Computed values

## orthorhombic PtNiGe2 (100) surface [Pmn21], 5.4 Å thin film
r2SCAN+rVV10 results
work function: 4.70 eV

## cubic NbMo (110) surface [Pm-3m], 6.8 Å thin film
DFT-PBE results
work function: 4.53 eV

## tetragonal dimanganese antimonide (100) surface [P4/nmm], 7.7 Å thin film
RPBE results
remark: not the ground state
work function: 3.93 eV

## tetragonal LiBe2PbGe (100) surface [P4/nmm], 5.9 Å thin film
DFT-PBE results
work function: 3.97 eV

## hexagonal niobium(IV) selenide [P63/mmc], atomically thin sheet, layer count 4
vdW-DF-C09 results
work function: 5.76 eV
observed: NbSe2 (P63/mmc): work function = 5.9 eV

## rammelsbergite (nickel diarsenide), (100)-oriented surface, 11.8 Å thin film
DFT-PBE results
work function: 4.72 eV

## CaCo2As2, (101)-oriented slab, thickness: approx. 11 Å, indexing: ordered cell, substitution: Sb for outermost As
DFT (r2SCAN) results
remark: doubtful
work function: 4.48 eV

## tetragonal Ta2Ga3 (100) surface [P4/m], 22.4 Å thin film
DFT-PBE results
work function: 4.17 eV

## Hf2SSe2Te [Pm], sheet, 1 layer
DFT (LDA) results
work function: 5.09 eV

## orthorhombic ordered PtGe0.5Si0.5 (010) surface [Pmc21], 6.1 Å thin film
DFT-PBE results
work function: 4.72 eV

## TaAs [I41md], (100) surface, 5.1 Å film
DFT-PBE results
work function: 4.65 eV

## AlSnN2Br [I-4m2], (100) surface, 5.5 Å film
DFT (LDA) results
work function: 5.50 eV

## monoclinic HfZr5N6 (010) surface [C2/m], 14.5 Å thin film
DFT (r2SCAN) results
work function: 2.73 eV

## orthorhombic FeNiB2 (010) surface [Pmn21], 5.2 Å thin film
DFT-PBEsol results
work function: 4.64 eV

## orthorhombic ordered Ta0.5Nb0.5As0.5P0.5 (010) surface [Imm2], 6.8 Å thin film
DFT-PBEsol results
work function: 4.74 eV

## rhombohedral GeBiSbSe4 [R3m], atomically thin sheet, layer count 2
PW91 results
remark: doubtful
work function: 4.77 eV

## orthorhombic TaW (010) surface [Cmme], 9.2 Å thin film
DFT (LDA) results
work function: 5.07 eV

## hexagonal Cu2CdSn (11-20) surface [P-6m2], 8.4 Å thin film
DFT-PBEsol results
work function: 4.37 eV

## monoclinic RhCo (001) surface [C2/m], 15.8 Å thin film
DFT (r2SCAN) results
work function: 4.67 eV

## ordered MoSe1.75S0.25, neutral Mo vacancy (next to 6 Se) in a sheet, calculated in a cell of 36 atoms
DFT-PBE results
remark: doubtful
work function: 4.86 eV

## NbWO4 [Cmmm], (100) surface, 3.5 Å film
DFT (LDA) results
work function: 6.08 eV

## orthorhombic nickel monogermanide (100) surface [Pnma], 8.1 Å thin film
DFT (r2SCAN) results
work function: 4.75 eV

## NbSSe [R3m], sheet, 1 layer
vdW-DF-cx results
remark: doubtful
work function: 5.82 eV

## hexagonal Li5Mg (10-10) surface [P-62m], 18.3 Å thin film
DFT-PBE results
work function: 2.92 eV

## orthorhombic MoSi2C3 (010) surface [Imm2], 14.4 Å thin film
DFT (r2SCAN) results
work function: 5.23 eV

## HfSiTe [P4/nmm], (100) surface, 5.5 Å film
DFT-PBE results
work function: 4.32 eV

## orthorhombic PtCuO2 (110) surface [Pmna], 8.2 Å thin film
DFT-PBE results
work function: 5.08 eV

## V2AlC MAX phase [P63/mmc], (11-20) surface, 7.2 Å film
DFT-PBEsol results
work function: 3.85 eV

## hexagonal chromium(III) nitride (11-20) surface [P-6m2], 5.3 Å thin film
DFT-PBE results
remark: doubtful
work function: 4.55 eV

## GeSSe, neutral Ge vacancy in a sheet, calculated in a cell of 48 atoms
revPBE results
remark: doubtful
work function: 5.50 eV

## L10 NiFe [P4/mmm], (110) surface, 7.0 Å film
DFT-PBEsol results
work function: 4.73 eV

## Ta2W2Mo [Cm], (010) surface, 4.5 Å film
DFT (r2SCAN) results
work function: 4.63 eV